DFT results

We ran HSEsol on a (110) slab of Al2Se3 (t ≈ 7 Å, outermost Se atoms replaced with S) and found that its ionization energy is 7.12 eV.
We ran GGA-PBEsol on a neutral Si-on-Ge antisite in Nb2Ni2GeSi (P4mm) (24-atom cell, from the pure elements) and found that its E_form is -0.68 eV.
When the (11-20) surface of NaYTl2Cl6 (R-3) (11.3 Å film) is calculated with HSE, the surface energy γ is 0.23 J m-2.
We ran r²SCAN on Sr2MnSi2O7 melilite and found that its lattice constant a is 8.134 Å and its unit cell dimension c is 5.155 Å. When Sr2MnSi2O7 (P-421m) is measured, a = 8.121, c = 5.149 Å (melilite, tetragonal, 10 K, neutron powder diffraction).
We ran GGA-PBEsol on a neutral Ba vacancy (10-fold site) in NaBa2Ni3O6 (Fmmm) (24-atom cell) and found that its cell spin magnetic moment is 4 Bohr magnetons and its highest spin magnetic moment among all atomic sites is 0.546 Bohr magnetons.
When the Mg2RuH6(111) surface (Fm-3m, No. 225) (15.2-Å-thick slab) is calculated with vdW-DF-C09, the ionization energy is 5.34 eV.
We ran revTPSS on a neutral Sr-site vacancy in Sr2RuAlO6 (Fm-3m, No. 225) (periodic cell with 40 atoms) (remark: not the ground state; doubtful: the moment doesn't fit the electron count, so bands are partly filled on this k-mesh) and found that its cell spin magnetic moment is 9.689 Bohr magnetons and its highest spin magnetic moment among all atomic sites is 1.520 Bohr magnetons.
We ran r2SCANh on a Pb substitutional on Bi in MnBiNbO5 (P1, No. 1) (site fraction 1/4) and found that its computed largest spacing between adjacent energy levels near the Fermi level is 1.965 eV, its computed highest occupied to lowest unoccupied eigenvalue gap is 1.965 eV, its cell spin magnetic moment is 1 Bohr magnetons and its highest spin magnetic moment among all atomic sites is 4.364 Bohr magnetons.